Na3LiN12 in P422 / r2SCAN meta-GGA / magnetization M: 0.00 μB per atom
GdTiO3 in Pnma / r2SCAN+U / magnetization M: 1.20 μB per atom [experimental value: saturation moment per atom 1.2 μB (single crystal, magnetometry)]
zinc cyanamide in R-3m / r2SCAN+D4 / magnetization M: 0.00 μB per atom
TaTi4Mg10CO9N5 in P3m1 / r2SCAN meta-GGA / magnetization M: 0.00 μB per atom
Mg7Ga3 in P63mc / r2SCAN meta-GGA / magnetization M: 0.00 μB per atom
ZnSi2CN2 in I-4m2 / r2SCAN meta-GGA / magnetization M: 0.00 μB per atom
GaSiCN in P3m1 / HSE06 hybrid DFT / magnetization M: 0.00 μB per atom
layered lithium chromium oxide / r2SCAN+U / magnetization M: 0.00 μB per atom
Sr2AlGeO6 in Fm-3m / DFT (PBEsol) / magnetization M: 0.00 μB per atom
ScCa3Ge4 in Pmm2 / r2SCAN meta-GGA (remark: the magnetic order is undecided) / magnetization M: 0.00 μB per atom
TlRbS2 in I4/mcm / r2SCAN meta-GGA / magnetization M: 0.00 μB per atom
NaVW2S6 in P63/mcm / r2SCAN+rVV10 / magnetization M: 0.00 μB per atom